Simulation summary

Task: estimate the r2SCAN meta-GGA result for BiScO3 [R3c].
Answer: volume 13.8 Å³/atom
In the lab, BiScO3 (C2) shows a volume of 13.73 Å³/atom (diffraction).